1. zincblende SiGe (F-43m), neutral Si-on-Ge antisite (Si_{Ge}), supercell of 54 atoms: GFN1-xTB (tight binding) calculated widest gap near the Fermi level 0.337 eV, calculated gap between filled and empty levels 0.337 eV; vs experiment: Si0.5Ge0.5 (alloy, amorphous): optical gap 1.43 eV (film, hydrogenated a-Si,Ge:H, about 50 at.% Ge, magnetron sputtered, Tauc plot)
2. alpha-tellurium dioxide (P4_12_12), neutral missing Te atom (v_{Te}), supercell of 24 atoms: HSE06 calculated widest gap near the Fermi level 2.167 eV, calculated gap between filled and empty levels 2.167 eV; vs experiment: undoped TeO2 (P43212): band gap 3.69 eV (powder, 295 K, diffuse reflectance)
3. GaInPAs (R3m), Pb incorporated on the Ga sublattice (Pb_{Ga}), substituted fraction x = 1/7: PBE+D3 calculated widest gap near the Fermi level 0.488 eV, calculated gap between filled and empty levels 0.000 eV
4. H2CdO2 (P-3m1), neutral O interstitial, under -1.6% of biaxial strain in the (0001) plane (on the ordered crystal's own axes), 45-atom cell: HSE06 calculated widest gap near the Fermi level 3.207 eV, calculated gap between filled and empty levels 3.207 eV; vs experiment: H2CdO2 (P-3m1): band gap 4.45 eV (nanostructure, 40 nm, optical absorption)
5. Al3In2As5 (Cm), neutral As-on-Al antisite (As_{Al}) (site 3 of 3), supercell of 30 atoms: PBE calculated widest gap near the Fermi level 0.322 eV, calculated gap between filled and empty levels 0.322 eV
6. calcite-type scandium borate (R-3c): LAK calculated widest gap near the Fermi level 4.947 eV, calculated gap between filled and empty levels 4.947 eV
7. Sn2Si3Ge5 (Cm): r2SCAN calculated widest gap near the Fermi level 0.348 eV, calculated gap between filled and empty levels 0.348 eV
8. AlGaN2 (Cm), B incorporated on the Ga sublattice (B_{Ga}) (site 3 of 3), substituted fraction x = 1/9: HSE06@PBE calculated widest gap near the Fermi level 4.266 eV, calculated gap between filled and empty levels 4.266 eV
9. NbTaO5 (P2/m): PBEsol (remark: doubtful) calculated widest gap near the Fermi level 1.800 eV, calculated gap between filled and empty levels 1.800 eV
10. HfZrSi2O8 (I-4m2): PBE calculated widest gap near the Fermi level 4.779 eV, calculated gap between filled and empty levels 4.779 eV
11. rock-salt MgSe (Fm-3m), P substituting for Se, 1 in 27: LAK calculated widest gap near the Fermi level 2.317 eV, calculated gap between filled and empty levels 0.000 eV; vs experiment: undoped MgSe (zinc blende, F-43m): band gap 4.05 eV (300 K)
12. rocksalt lithium bromide (Fm-3m), neutral missing Br atom (v_{Br}), supercell of 54 atoms: HSE06 calculated widest gap near the Fermi level 3.814 eV, calculated gap between filled and empty levels 1.052 eV, net spin moment of the cell 1 μB, largest spin moment on one atom 0.007 μB; vs experiment: undoped LiBr (Fm-3m): band gap 7.6 eV
13. Mo3WS3Se5 (P3m1): PBE+D3(BJ) calculated widest gap near the Fermi level 0.328 eV, calculated gap between filled and empty levels 0.328 eV
14. HgCd3STe2Se (Cm), neutral missing Se atom (v_{Se}), supercell of 32 atoms: HSE06@PBE calculated widest gap near the Fermi level 1.308 eV, calculated gap between filled and empty levels 1.308 eV
15. Al2SeS (P-6m2), ε_biaxial = -2.25%, strain plane (0001): PBEsol0 calculated widest gap near the Fermi level 2.716 eV, calculated gap between filled and empty levels 2.716 eV
16. GaB2P3 (I-4m2): RPBE calculated widest gap near the Fermi level 0.561 eV, calculated gap between filled and empty levels 0.561 eV
17. InAl2PAs2 (Cm), neutral In-on-P antisite, 30-atom cell: PBE+D3(BJ) calculated widest gap near the Fermi level 0.501 eV, calculated gap between filled and empty levels 0.000 eV
18. GaTe, neutral Te vacancy in a sheet, 36-atom cell: PBE calculated widest gap near the Fermi level 0.526 eV, calculated gap between filled and empty levels 0.526 eV
19. NbTaLiNaO6 (R3), K incorporated on the Na sublattice (K_{Na}), substituted fraction x = 1/4: HSE06@PBE calculated widest gap near the Fermi level 4.975 eV, calculated gap between filled and empty levels 4.975 eV
20. Ga4InN5 (R3m): PBE0@PBE calculated widest gap near the Fermi level 2.242 eV, calculated gap between filled and empty levels 2.242 eV; vs experiment: Ga4InN5 (alloy, P63mc): band gap 2.66 eV (film, 45 nm, band-edge photoluminescence peak)
21. MoSnCdO6 (P312), neutral Li interstitial (Li_{i}), supercell of 27 atoms: PW91 calculated widest gap near the Fermi level 1.995 eV, calculated gap between filled and empty levels 0.000 eV
22. Zn3CdAs8 (C222), neutral Cd-on-Zn antisite (site 2 of 2), 24-atom cell: PBE0 calculated widest gap near the Fermi level 1.661 eV, calculated gap between filled and empty levels 1.661 eV
23. WSTe, isolated sheet: GLLB-SC calculated widest gap near the Fermi level 1.618 eV, calculated gap between filled and empty levels 1.618 eV
24. 2H-tungsten diselenide, neutral W-on-Se antisite (W_{Se}), 24-atom simulation cell, +0.5% equibiaxial strain parallel to (0001): HSE06 calculated widest gap near the Fermi level 0.591 eV, calculated gap between filled and empty levels 0.000 eV; vs experiment: undoped WSe2 (2H, P63/mmc): band gap 1.2 eV (bulk, indirect)